Compound & Symmetry & Case & experiment & Method & Remark & Result \\
\hline
rhombohedral Al4C3 & R-3m & -4.5% uniaxial strain along [1-100], other dimensions held & unstrained Al4C3 (R-3m): band gap = 3.0 eV (approximate value) & GGA-PBEsol & - & computed band gap 0.8 eV \\
Mg$_{4}$SnS$_{5}$ & Immm & - & - & PET-OMAD-S (machine-learned potential) & - & bulk modulus 70 GPa \\
CaPbSO6 & P312 & - & - & MACE-MPA-0+D3(BJ) (machine-learned potential) & - & volume 13 Å³/atom \\
Na$_{2}$Pt$_{3}$Te$_{4}$ & Fmmm & - & - & r²SCAN & - & volume 27 Å³/atom \\
In$_{2}$SnO$_{5}$ & Cmcm & - & - & HSE & - & mean electron effective mass 0.24 m_e \\
AgBC4N4 & P-43m & -3% uniaxial strain along [001] & - & HSE & - & computed band gap 5.9 eV \\
Ba2MgSe2I2 & I4/mmm & - & - & GGA-PBEsol & - & static dielectric constant 15 \\
tellurium (Te) & Fmmm & - & Te (P3221): volume = 33.77 Å³/atom (diffraction) & r2SCAN+D3(BJ) & - & volume 31 Å³/atom \\
Zr$_{2}$MoAu & P4/mmm & - & - & HSEsol & - & density of states within about 0.2 eV of the Fermi level 0.606 states/eV per atom; mean Fermi velocity 4.690 10⁵ m/s \\
GaAlB$_{2}$N$_{4}$ & R3m & - & - & HSE06+BSE & - & binding energy of the lowest direct exciton 0.435 eV; energy of the lowest bright exciton 4.405 eV; refractive index at 589 nm with excitons 2.227 \\
Pt3Cd & Pm-3m & - & - & DFT-LDA & - & lowest optical phonon at the zone centre (negative if imaginary) 117.6 cm⁻¹ \\
TaMo4 & I4/m & +2.4% biaxial strain in the (001) plane & - & HSE & without LO-TO splitting & highest zone-center phonon frequency 252 cm-1 \\
InB$_{3}$P$_{2}$Sb$_{2}$ & P$\bar{4}$m2 & - & - & r²SCAN & doubtful: the gap is so narrow that the bands may be crossed or inverted & computed smallest direct gap 0.036 eV \\
InCu$_{3}$O$_{2}$ & R$\bar{3}$m & - & - & HSE12s+SOC & - & density of states within about 0.2 eV of the Fermi level 0.032 states/eV per atom \\
Sr2Mg2SiGe & P4mm & -1.5% uniaxial strain along [110] & - & SCAN & - & volume 26 Å³/atom \\
Mg$_{2}$ZnN$_{2}$ & I4/mmm & under 12 GPa pressure & - & GGA-PBEsol & without LO-TO splitting & highest zone-center phonon frequency 770 cm-1 \\